Sc7V9O24 [P1, #1]
functional: r2SCAN+U
electron mass (at 6° from [101]): 15 m_e
electron mass (at 20° from the normal to the ac plane): 27 m_e

ScZrCoZn [F-43m, #216]
functional: r2SCAN
interband ε2 (3 eV): 14
interband ε2 (5 eV): 7.2

YV2Ge2 [I4/mmm]
functional: r2SCAN
states at the Fermi level per eV per atom of its element (Y 4d): 0.54
states at the Fermi level per eV per atom of its element (V 3d): 0.65
states at the Fermi level per eV per atom of its element (Ge 4s): 0.003
states at the Fermi level per eV per atom of its element (Ge 4p): 0.065

C3H3MnNaO6 [P213, #198]
functional: r2SCAN+U+rVV10
volume: 13 Å³ per atom
experiment: volume 14.25 Å³/atom (153 K, diffraction)

CaAu2P4 [Fddd]
functional: r2SCAN
electrons per atom (filled shells, Au 5d): 9.6
band centre from the Fermi level (filled shells, Au 5d): -4.99 eV
electrons per atom (filled shells, P 3p): 3.6
band centre from the Fermi level (filled shells, P 3p): -4.41 eV

MgPt5Sb [P4/mmm, #123]
functional: r2SCAN
permittivity at 633 nm (ε1): -6.5
permittivity at 633 nm (ε2): 35

YMg2Au [F-43m]
functional: r2SCAN
states at Fermi level with spin-orbit coupling: 0.46 per eV per atom

Tl3ZnMn2F9 [P-3m1]
functional: HSE06
theoretical least direct gap: 4.54 eV
theoretical band gap with spin-orbit coupling: 4.35 eV

CsSiF5 [Imm2, #44]
functional: HSE06
theoretical band gap: 8.8 eV

BaAuAl [P213, #198]
functional: r2SCAN
colour CIELAB (L*): 77
colour CIELAB (a*): -2
colour CIELAB (b*): -1
colour CIELAB (C*): 2

Ru4Rh3Pt2 [C2/m, #12]
functional: r2SCAN
resistivity times mean free path along worst axis: 7.00 ×10⁻¹⁶ Ω m²

Ca6Cu2Zn [Immm, #71]
functional: r2SCAN
electrons per atom (filled shells, Cu 3d): 9.9
band centre from the Fermi level (filled shells, Cu 3d): -3.04 eV
electrons per atom (filled shells, Zn 3d): 10
band centre from the Fermi level (filled shells, Zn 3d): -7.05 eV

NaAgCoBr4 [I-4]
functional: r2SCAN+U+rVV10
site moments (Co): 2.61 μB
site moments (Br): 0.04 μB

Sr2N2Cl [C2/c, #15]
functional: r2SCAN
volume: 20 Å³ per atom

Cu2ScO4 [I41/a, #88]
functional: r2SCAN
gap slope with pressure: -4.8 meV/GPa
theoretical gap slope with log volume: 0.89 eV
theoretical least direct gap slope with log volume: 0.79 eV
log moment slope with log volume: 0.16
hydrostatic bulk modulus: 186 GPa

Y3ONSe2 [C2/m]
functional: r2SCAN
mean electron mass: 1.10 electron masses

Ce2InBr8 [C2/m, #12]
functional: r2SCAN+U
largest spin moment within a sphere: 1.03 μB

BiCrTaO6 [Cmm2, #35]
functional: r2SCAN+U
electrons per atom (filled shells, Ta 5d): 2.3
band centre from the valence band top (filled shells, Ta 5d): -4.92 eV
electrons per atom (filled shells, O 2p): 4.9
band centre from the valence band top (filled shells, O 2p): -3.76 eV

Y3RhIrPtZn3 [P-6]
functional: r2SCAN
colour CIELAB (L*): 77
colour CIELAB (a*): 2
colour CIELAB (b*): 1
colour CIELAB (C*): 3

Mg5Ni4Ag [P4/mmm, #123]
functional: r2SCAN
energy of formation: -0.1 eV per atom

CsLaGe2O6 [C2/c]
functional: HSE06
theoretical band gap: 5.4 eV

Rb3Pr3P4S16 [P-1]
functional: r2SCAN+rVV10
remark: 4f levels left out
energy above hull: 0.0 meV/atom
density: 3.16 g/cm³

LaNi2Rh3 [P6/mmm, #191]
functional: r2SCAN
states at the Fermi level per eV per atom of its element (La 5d): 0.24
states at the Fermi level per eV per atom of its element (La 4f): 0.063
states at the Fermi level per eV per atom of its element (Ni 3d): 0.94
states at the Fermi level per eV per atom of its element (Rh 4d): 0.99

MgHf2Pd9 [P4/mmm, #123]
functional: r2SCAN
states at Fermi level with spin-orbit coupling: 0.42 per eV per atom

BaMg2Sn2 [I4/mmm, #139]
functional: r2SCAN
absorption of a small sphere in water (400 to 700 nm): 12 μm²/μm³
absorption of a small sphere in water (700 to 1350 nm): 3.0 μm²/μm³

RbCa(CO3)F [P-62m, #189]
functional: r2SCAN
electrons per atom (filled shells, Rb 4p): 6.0
band centre from the valence band top (filled shells, Rb 4p): -9.27 eV
electrons per atom (filled shells, C 2p): 1.4
band centre from the valence band top (filled shells, C 2p): -5.91 eV
electrons per atom (filled shells, O 2p): 4.9
band centre from the valence band top (filled shells, O 2p): -3.10 eV

Nb2MoSb [Ama2]
functional: r2SCAN
mean interband ε2 from 800 to 2500 nm: 40

K6CuSi2O8 [P-1, #2]
functional: r2SCAN
energy of formation: -2.2 eV per atom

CaMn2Si2C [P4/mmm, #123]
functional: r2SCAN
energy of formation: -0.3 eV per atom

Ta6Nb3Ru [P21/m]
functional: r2SCAN
mean Bader charge (Ta): 0.16 e
mean Bader charge (Nb): 0.15 e
mean Bader charge (Ru): -1.37 e

FeCuAl2 [Fm-3m]
functional: r2SCAN
absorption of a small sphere in water (400 to 700 nm): 16 μm²/μm³
absorption of a small sphere in water (700 to 1350 nm): 4.9 μm²/μm³

Co7(HPO4)4(PO4)2 [P-1, #2]
functional: r2SCAN+U shifted to the HSE06 gap
onset of direct absorption at 1 per μm: 4.83 eV
theoretical onset above band gap: 0.33 eV
onset of direct absorption at 10 per μm: 6.37 eV
direct absorption at 589 nm: 0.00 per μm
efficiency of an ideal solar cell 0.5 μm thick by direct absorption: 0.0 %